First-principles data

When Pb4N2BrI in R-3m, No. 166 is calculated with TPSS, the density of states within about 0.2 eV of the Fermi level is 0.143 states/eV per atom.
We ran DFT-LDA on Al2In2SeS3 in C2/m, No. 12 (C2/m order with 60% unlike pairs) and found that its computed band gap is 0.00 eV.
We ran DFT-LDA on ordered InP0.5As0.5 in P-4m2, No. 115 and found that its volume is 25.9 Å³ per atom.
When La2Se2HF in P-6m2, No. 187 is calculated with r2SCAN meta-GGA, the hole mass (harmonic mean over directions) is 1.012 m_e, the shear modulus (Hill average) is 47.95 GPa, the Young's modulus (Hill average) is 119.9 GPa, the elastic constant C11 is 157.7 GPa and the elastic constant C12 is 62.48 GPa.
When Cd3MgSSe3 in P3m1, No. 156 (-3% biaxial strain in the (0001) plane) is calculated with r2SCAN+rVV10, the mean electron effective mass is 0.14 electron masses.
When copper gallium bromide (CuGaBr4) in I-4, No. 82 is calculated with DFT (PBEsol), the elastic constant C33 is 21.25 GPa, the elastic constant C44 is 10.79 GPa, the Poisson's ratio (Hill average) is 0.197, the longitudinal speed of sound in a polycrystal is 2.006 km/s, the transverse speed of sound in a polycrystal is 1.232 km/s and the elastic Debye temperature is 131.6 K.
We ran r2SCAN meta-GGA on CdMg7S6Se2 in P3m1 (+2% biaxial strain in the (0001) plane) and found that its computed band gap is 2.91 eV.
When vanadium indium nitride (V2InN) in P63/mmc, No. 194 (on the lattice of Ti2InN) is calculated with DFT-LDA, the density of states within about 0.2 eV of the Fermi level is 0.941 states/eV per atom.
When intermetallic Lu3NiGa2Al3 in P-62m, No. 189 is calculated with DFT (PBEsol), the volume is 18.0 Å³ per atom.
In experiments on Ni2MnGa (phase not stated), the band gap is 0 eV (metallic, no gap). We ran DFT (PBEsol) on intermetallic Ni2MnGa in I4/mmm, No. 139 and found that its computed band gap is 0.00 eV.
We ran HSE06 hybrid DFT on intermetallic Nb2Mo5 in C2/m, No. 12 (+1.5% biaxial strain in the (001) plane) and found that its computed band gap is 0.00 eV.
We ran r2SCAN+D3(BJ) on C6F4Cl2 in P21/c, No. 14 and found that its mean distance from the Cl site to its first shell of neighbours is 1.706 Å.
When Cd7S5SeTe in R3m is calculated with PET-OMat-S (machine-learned potential) (remark: without LO-TO splitting), the highest zone-center phonon frequency is 277 cm⁻¹.
We ran rigid-ion Morse (force field) on calcium tin oxide (Ca4Sn3O10) in I4/mmm, No. 139 and found that its lowest optical phonon at the zone centre (negative if imaginary) is -50.56 cm⁻¹.
We ran r2SCAN meta-GGA on Ca8Te3SeF8 in C2/m and found that its density is 4.059 g/cm³, its mean distance to the nearest neighbour is 2.525 Å, its lattice constant a is 11.10 Å, its lattice constant b is 11.10 Å, its lattice constant c is 6.796 Å and its β of the conventional cell is 114.0 °.
In the lab, Ga2Te5 (I4/m) shows a smallest direct gap of 1.36 eV (film, optical absorption corrected for scattering). When Ga2Te5 (digallium pentatelluride) in Cmc21, No. 36 (-0.8% uniaxial strain along [100]) is calculated with rev-vdW-DF2, the computed smallest direct gap is 0.792 eV.